Computed values

| formula | symmetry | functional | remark | result | measured |
|---|---|---|---|---|---|
| L21 Ni2MnSn | - | OFR2 | - | spin magnetic moment of Ni 0.27 Bohr magnetons; spin magnetic moment of Mn 3.59 Bohr magnetons | - |
| La4Ni3O10 | Cmce | revPBE+D3 | - | spin magnetic moment of Ni 0.95 Bohr magnetons | - |
| L21 Ni2MnIn | - | B3LYP | - | spin magnetic moment of Ni 0.56 Bohr magnetons; spin magnetic moment of Mn 4.11 Bohr magnetons | ordered moment = 0.2 μB (for Ni, 50 K, neutron powder diffraction), ordered moment = 3.7 μB (for Mn, 15 K, XMCD) |
| ilmenite NiTiO3 | R-3 | r2SCAN+D3 | - | spin magnetic moment of Ni 1.62 Bohr magnetons | ordered moment = 2.2 μB (trigonal, for Ni, 4.2 K) |
| C16 Zr2Ni | - | RPBE | - | spin magnetic moment of Ni 0.00 Bohr magnetons | - |
| NiPS3 (nickel thiophosphate) | C2/m | PBE+D3 | D3 may have made this false | spin magnetic moment of Ni 1.10 Bohr magnetons | ordered moment = 1.05 μB (monoclinic layered honeycomb, for Ni, quoted from earlier experiment) |
| Ni2TiAl | Fm-3m | HSE06+D3 | - | spin magnetic moment of Ni 0.20 Bohr magnetons | - |
| B6 La1 Ni12 | Cmc21 | HSE06+D3 | - | spin magnetic moment of Ni 0.50 Bohr magnetons | - |
| Ni2P | P-62m | r2SCAN+D4 | - | spin magnetic moment of Ni 0.00 Bohr magnetons | - |
| Ni3S4 (trinickel tetrasulfide) | Fd-3m | revPBE | - | spin magnetic moment of Ni 0.00 Bohr magnetons | - |
| rutile nickel difluoride | P42/mnm | optB86b-vdW | - | spin magnetic moment of Ni 1.59 Bohr magnetons | ordered moment = 2 μB (tetragonal, for Ni, 23 K) |
| pyrite-type nickel diselenide | - | rev-vdW-DF2 | - | spin magnetic moment of Ni 0.00 Bohr magnetons | - |
| rhombohedral nickel subsulphide | - | vdW-DF2 | - | spin magnetic moment of Ni 0.00 Bohr magnetons | - |
| γ-Ni31Si12 | - | DFT (LDA) | - | spin magnetic moment of Ni 0.00 Bohr magnetons | - |
| NiTa2O6 (nickel tantalate) | P42/mnm | PBE+U | - | spin magnetic moment of Ni 1.73 Bohr magnetons | ordered moment = 1.6 μB (for Ni, 1.5 K, neutron powder diffraction) |
| vaesite (nickel disulphide) | - | PBE0 | - | spin magnetic moment of Ni 1.52 Bohr magnetons | ordered moment = 1.2 μB (pyrite, for Ni, antiferromagnetic moment) |